DFT results

Compound & Symmetry & Case & Functional & Remark & Result & expt. \\
\hline
MnAu₅ & Pmmn, orthorhombic & - & DFT-PBEsol & - & lattice parameter a 3.880 Å; b lattice parameter 8.767 Å; cell length c 5.843 Å; D_calc 17.37 g/cm³; average distance from each atom to its closest neighbor 2.807 Å; shortest center-to-vertex distance in the Mn coordination polyhedron 2.801 Å & - \\
Rb2PdS2 & Cmc21 & - & DFT-PBEsol & - & electron effective mass m* 0.75 m_e & - \\
Mg₂Sc₂Li & I4/mmm, tetragonal & - & SevenNet-0 (machine-learned potential) & doubtful: it relaxed to a cell whose proportions differ from the given one's by over 8% & cell volume per atom 22.2 A^3/atom & - \\
InPS3Se & P1 & - & mTASK & - & calculated Eg (direct) 3.436 eV & - \\
IrPtNi₂Al₄ & R3̄m, rhombohedral & - & AM05 & - & DOS within ~0.2 eV of EF 0.408 states/eV per atom & - \\
Sn4SiCGe4 & P1 & +1% biaxial strain in the (001) plane, other dimensions held & DFT-r2SCAN & - & average distance from each atom to its closest neighbor 2.322 Å; shortest center-to-vertex distance in the Ge coordination polyhedron 2.432 Å; first-shell Ge bond distance (max.) 2.685 Å & - \\
Y₂Co₅Sb₂ & P4/mmm, tetragonal & - & DFT (LDA) & - & C13 119.4 GPa; C33 188.0 GPa; C44 35.40 GPa; largest atomic spin magnetic moment 1.273 μB; E_MAE (easy axis > 0) -0.019 meV/atom; magnetocrystalline anisotropy energy per unit volume (positive values favor an easy axis) -0.187 MJ/m³ & - \\
ordered LaCoSi₀.₅Ge₀.₅P & P2₁/m, monoclinic & in the ferromagnetic phase & DFT-HSE06 & doubtful: it includes the strain energy of another functional's geometry & heat of formation -0.87 eV per atom & - \\
Ba2BiSb3Se8 & Cm & - & MS-PBEl & doubtful: it includes the strain energy of another functional's geometry & heat of formation -0.73 eV per atom & - \\
La₂Au₂CuPt₃ & Cm, monoclinic & +1.2% (001) biaxial strain & PET-OMat-S (machine-learned potential) & - & cell volume per atom 21.0 A^3/atom & - \\
Y₃Zn₂Ga & P3̄m1, trigonal & - & DFT (LDA) & - & DOS within ~0.2 eV of EF 0.930 states/eV per atom & - \\
Pt₅InGe & P4/mmm, tetragonal & - & DFT-PBEsol & - & cell volume per atom 16.1 A^3/atom & - \\
CrTe2 & C2/m & spins parallel & mBEEF & - & cell volume per atom 27.3 A^3/atom & - \\
MnB₂ & P6/mmm, hexagonal & - & optB88-vdW & - & magnetic moment 0.00 Bohr magnetons per atom & saturation moment per atom 0.19 μB (per Mn atom, corrected for Mn3B4 impurity) \\
LaMnIrP₂ & F222, orthorhombic & - & SOGGA & doubtful: it includes the strain energy of another functional's geometry & heat of formation -1.05 eV per atom & - \\
SrSO₃ & P2₁/m, monoclinic & - & DFT-r2SCAN & - & heat of formation -2.41 eV per atom & SrSO3 (phase not stated): formation enthalpy -1177 kJ/mol (298 K) \\
VMo₂S₄Te₂ & P3m1, trigonal & - & r2SCAN+D3(BJ) & - & DOS within ~0.2 eV of EF 0.196 states/eV per atom; spin polarization near EF 4.14 %; largest atomic spin magnetic moment 1.176 μB & - \\
BeNa₂GeS₄ & I4̄, tetragonal & - & MS2 & doubtful: it includes the strain energy of another functional's geometry & heat of formation -1.02 eV per atom & - \\
Ga2CuGeO5 & P3m1 & - & PBEsol+DMFT & - & calculated band gap 0.00 eV & - \\
Pb₃Si₆C & Imm2, orthorhombic & - & DFT-PBEsol & - & heat of formation 0.57 eV per atom & - \\
orthorhombic-II HfO₂ & - & +1% uniaxial strain parallel to [010] & DFT-r2SCAN & - & cell volume per atom 9.8 A^3/atom & unstrained HfO2 (P21/c): volume 11.53 Å³/atom (diffraction) \\
IrCo3Al4 & P4/mmm & - & WC & - & calculated band gap 0.00 eV & - \\
IrSeF & P3m1, trigonal & - & SCAN+rVV10 & - & heat of formation -0.82 eV per atom & - \\
Ir₂PtCu & P4/mmm, tetragonal & - & SevenNet-l3i5 (machine-learned potential) & - & bulk modulus B0 262 GPa & - \\